compound; symmetry; system; theory; remark; result; lab value
Hf-Pt-Ni-Zn compound HfPtNiZn; F-43m; -1% biaxial strain in the (111) plane; HSE06 hybrid DFT; -; lowest optical phonon frequency at Γ (imaginary shown as negative) 96.53 1/cm; -
Cu2AlBSe4; I-4; -; HSE06 hybrid DFT; -; lowest optical phonon frequency at Γ (imaginary shown as negative) 66.33 1/cm; -
hcp iron; P6_3/mmc; +1.5% shear strain between [0001] and [1-100]; vdW-DF2; -; lowest optical phonon frequency at Γ (imaginary shown as negative) 215.4 1/cm; -
potassium lithium cadmium sulfide (KLiCdS2); P2/c; -; r2SCAN meta-GGA; -; "lowest optical phonon frequency at Γ (imaginary shown as negative) -136.6 1/cm; mean electronic dielectric constant ε_∞ 3.812; long-wavelength refractive index n_∞ averaged over polarisation directions 1.952"; -
yttrium orthoaluminate; Imma; -1% uniaxial strain along [100]; DFT (PBEsol); -; "lowest optical phonon frequency at Γ (imaginary shown as negative) 115.6 1/cm; mean electronic dielectric constant ε_∞ 4.266; long-wavelength refractive index n_∞ averaged over polarisation directions 2.065"; "unstrained YAlO3 (Pnma): refractive index = 1.95 (single crystal, at 370 nm, Ce-activated); unstrained YAlO3 (orthorhombic distorted perovskite (Pbnm), Pnma): electronic permittivity = 3.677 (single crystal, along a, 300 K, spectroscopic ellipsometry)"
RuPt3; Pm-3m; -; DFT (PBEsol); -; "lowest optical phonon frequency at Γ (imaginary shown as negative) 132.0 1/cm; λ_e-ph 0.435; electron mean free path at room temperature 5.050 nm"; -
V2Co3; I4/mmm; -; DFT (PBEsol); -; lowest optical phonon frequency at Γ (imaginary shown as negative) 101.2 1/cm; -
KNaCdSe2; I-4m2; -; DFT-LDA; -; lowest optical phonon frequency at Γ (imaginary shown as negative) 66.81 1/cm; -
In3BN3P; P3m1; -; r2SCAN meta-GGA; -; lowest optical phonon frequency at Γ (imaginary shown as negative) 59.42 1/cm; -
Hf4InSnN2; P-6m2; -; DFT (PBEsol); -; "lowest optical phonon frequency at Γ (imaginary shown as negative) 51.64 1/cm; phonon-limited basal-plane resistivity at room temperature 17.13 μΩ-cm; ρ_ph(300 K) along c 52.72 μΩ-cm; λ_e-ph 0.387; electron mean free path at room temperature 7.097 nm"; -
barium copper arsenide (BaCuAs); P-6m2; on the lattice of BaCuP; vdW-DF2; -; lowest optical phonon frequency at Γ (imaginary shown as negative) 97.58 1/cm; -
manganese aluminum silicide (Mn2AlSi); P4/mmm; -; HSE06 hybrid DFT; doubtful: the cells may be in different spin or electronic states, so their differences needn't come from the stated change; lowest optical phonon frequency at Γ (imaginary shown as negative) 215.2 1/cm; -
MgYSn2; P4/mmm; +0.75% shear strain between [001] and [110]; DFT (PBEsol); -; lowest optical phonon frequency at Γ (imaginary shown as negative) 85.77 1/cm; -
ordered In0.5Ga0.5As; R3m; -; DFT (PBEsol); -; "lowest optical phonon frequency at Γ (imaginary shown as negative) 36.18 1/cm; orientation-averaged phonon thermal conductivity at room temperature 12.91 W/m-K; κ_L perpendicular to c at room temperature 13.92 W/m-K; average κ_L at room temperature (isotopically pure) 12.99 W/m-K"; In0.5Ga0.5As (alloy, F-43m): thermal conductivity = 0.05 W/(cm K) (polycrystal, lattice part, minimum of the alloy series)
GaPbIO6; P312; -; BLYP; -; "lowest optical phonon frequency at Γ (imaginary shown as negative) 72.84 1/cm; mean electronic dielectric constant ε_∞ 4.644; long-wavelength refractive index n_∞ averaged over polarisation directions 2.155"; -
cobalt monosilicide; Pnma; -; HSE06 hybrid DFT; -; lowest optical phonon frequency at Γ (imaginary shown as negative) 138.8 1/cm; -
orthorhombic zirconium molybdate; -; -0.8% biaxial strain in the (001) plane; r2SCAN meta-GGA; -; "lowest optical phonon frequency at Γ (imaginary shown as negative) 21.51 1/cm; mean electronic dielectric constant ε_∞ 3.484; long-wavelength refractive index n_∞ averaged over polarisation directions 1.867"; -
Ba2CdSeO6; Fm-3m; -; DFT (PBEsol); -; lowest optical phonon frequency at Γ (imaginary shown as negative) 21.20 1/cm; -
Nb-Rh compound NbRh; P4/mmm; -0.8% biaxial strain in the (100) plane; HSE06 hybrid DFT; -; lowest optical phonon frequency at Γ (imaginary shown as negative) 160.6 1/cm; -
delafossite silver aluminate; R-3m; at 3 GPa; r2SCAN meta-GGA; -; "lowest optical phonon frequency at Γ (imaginary shown as negative) 94.67 1/cm; orientation-averaged phonon thermal conductivity at room temperature 52.41 W/m-K; κ_L perpendicular to c at room temperature 56.03 W/m-K; phonon thermal conductivity along the c-axis at room temperature 45.15 W/m-K; average κ_L at room temperature (isotopically pure) 53.08 W/m-K"; -
Zr-Ag-Ga compound ZrAgGa2; P4/mmm; at 4.5 GPa; HSE06 hybrid DFT; -; lowest optical phonon frequency at Γ (imaginary shown as negative) 100.9 1/cm; -
Pt2Si; I4/mmm; +2.4% biaxial strain in the (100) plane, other dimensions held; BLYP; -; lowest optical phonon frequency at Γ (imaginary shown as negative) 89.66 1/cm; -
Ti-Au-In compound TiAuIn2; P4/mmm; -; HSE06 hybrid DFT; -; lowest optical phonon frequency at Γ (imaginary shown as negative) 57.01 1/cm; -
Sn3Ge8Si; P3m1; -; GFN1-xTB (tight binding); -; lowest optical phonon frequency at Γ (imaginary shown as negative) 24.08 1/cm; -